crystal & space group & case & experimental value & method & remark & result \\
\hline
MoCoFe2 & P4/mmm & - & - & MACE-MPA-0 (machine-learned potential) & - & bulk modulus 160 GPa \\
monoclinic In₅Br₄I & C2/m & +1.2% shear strain between [001] and [010] & - & GGA-PBEsol & doubtful & hole effective mass m_h* harmonically averaged over directions 0.211 m_e \\
rhombohedral Zr₆Ag₇F₃₁ & R3̄ & -0.5% uniaxial strain along [11-20] & - & DD-r2SCANH & - & calculated minimum direct band gap 6.777 eV \\
CaV3O8 & C2/m & - & - & r²SCAN & - & near-Fermi-level density of states (DOS, window half-width ≈ 0.4 eV) 0.140 states/eV per atom; spin polarization near the Fermi level 98.07 %; maximum local spin moment 0.901 μB \\
Y3As2 & R-3m & - & - & HSE & - & average volume per atom 28 Å³/atom \\
cubic SnCrSrBaO₆ & F4̄3m & -1.5% biaxial strain in the (001) plane & - & HSE & doubtful & calculated energy band gap 2.0 eV \\
tetragonal Mg₅TiZr₄ & P4/mmm & +2% biaxial strain in the (001) plane, other dimensions held & - & r2SCAN+rVV10 & - & near-Fermi-level density of states (DOS, window half-width ≈ 0.2 eV) 0.643 states/eV per atom \\
orthorhombic Ni₄PdCoPt₂Si₄ & Amm2 & - & - & r2SCAN+SOC & - & near-Fermi-level density of states (DOS, window half-width ≈ 0.4 eV) 0.339 states/eV per atom \\
2H-strontium nickelate & - & at 9 GPa & - & GGA-PBEsol & - & hole effective mass m_h* harmonically averaged over directions 3.081 m_e; median optical transition energy 3.037 eV \\
stannite HgCu₂SiTe₄ & I4̄2m & -1% uniaxial strain along [100] & - & r²SCAN & - & average volume per atom 28 Å³/atom \\
Ga2AlAsN2 & C2221 & - & - & r²SCAN & doubtful & hole effective mass m_h* harmonically averaged over directions 0.382 m_e \\
LaAu2Cu2 & I4/mmm & - & - & r²SCAN & - & ΔE_f -0.4 eV per atom \\
hexagonal CoZr₂As₂ & P6₃/mmc & - & - & DFT-LDA & - & ΔE_f -1.1 eV per atom \\
Fe4Pd4Co5 & I4/m & - & - & EAM (force field) & - & bulk modulus 167 GPa \\
Mg2AgGaTe3Se & Cc & - & - & AM05 & - & hole effective mass m_h* harmonically averaged over directions 0.264 m_e \\
tetragonal Fe₄UC₄ & I4/m & - & - & r²SCAN & - & near-Fermi-level density of states (DOS, window half-width ≈ 0.2 eV) 0.690 states/eV per atom; spin polarization near the Fermi level -22.84 %; maximum local spin moment 1.732 μB \\
tetragonal Pt₉CrTi₂ & P4/mmm & -3% biaxial strain in the (110) plane & - & GGA-PBEsol & - & out-of-plane strain normal to (110) 3.058 % \\
tetragonal AgZn₂Au & P4/mmm & - & AgZn2Au (Fm-3m): volume = 15.60 Å³/atom (diffraction) & r²SCAN & - & average volume per atom 16 Å³/atom \\
monoclinic NiPtRu₄ & Pm & Amm2 order & - & HSE & - & calculated energy band gap 0.0 eV \\
orthorhombic TaZrHfO₆ & Cmcm & - & - & r²SCAN & - & crystal density 9.482 g/cm³; mean NN distance 2.168 Å; unit-cell edge length a 5.023 Å; b-axis lattice constant 15.12 Å; length of lattice vector c 5.042 Å \\
C14 Laves phase Co₂Ta & - & +3.6% biaxial strain in the (10-10) plane, other dimensions held & - & PET-OMat-S (machine-learned potential) & - & strain energy 46.56 meV/atom; avg. in-plane stress (+ = tension) 15.21 GPa \\
MnIrCoGe & F-43m & - & - & r²SCAN & - & Θ_D (elastic) 364.0 K \\
URh2Sn2 & I4/mmm & - & - & PBEsol+SOC & not the ground state & magnetization M 0.0 Bohr magnetons per atom \\
tetragonal Al₃Co₄W & I4/mmm & - & - & HSE & - & near-Fermi-level density of states (DOS, window half-width ≈ 0.2 eV) 0.231 states/eV per atom; spin polarization near the Fermi level 53.86 %; maximum local spin moment 1.108 μB \\
ScTiNi & P-62m & - & - & r²SCAN & - & near-Fermi-level density of states (DOS, window half-width ≈ 0.2 eV) 0.624 states/eV per atom \\
InGa2 & I4/mmm & - & - & GGA-PBEsol & - & average volume per atom 20 Å³/atom \\
CuIrCl6 & C2/m & - & - & DFT-LDA & - & near-Fermi-level density of states (DOS, window half-width ≈ 0.2 eV) 1.065 states/eV per atom \\
Sr2AuCuP2 & P-6m2 & on the lattice of Sr2NiCuP2 & - & r²SCAN & - & calculated energy band gap 0.0 eV \\
monoclinic PtSnS₄ & P2/c & - & - & MVS & - & hole effective mass m_h* harmonically averaged over directions 0.941 m_e \\
Cd5ZnS2Te4 & P3m1 & - & - & SOGGA & - & elastic stiffness c33 82.30 GPa; elastic stiffness c44 12.57 GPa; Voigt-Reuss-Hill Poisson ratio ν_VRH 0.356; polycrystalline longitudinal sound velocity 3.500 km s⁻¹; speed of sound (shear waves, polycrystal) 1.654 km s⁻¹; Θ_D (elastic) 179.4 K \\
rhombohedral BiTiCa₂O₆ & R3 & on the lattice of Ca2SnBiO6 & - & GGA-PBEsol & - & near-Fermi-level density of states (DOS, window half-width ≈ 0.2 eV) 0.399 states/eV per atom \\
CsRbCa2Bi2 & P4mm & - & - & mBEEF & - & calculated energy band gap 1.5 eV \\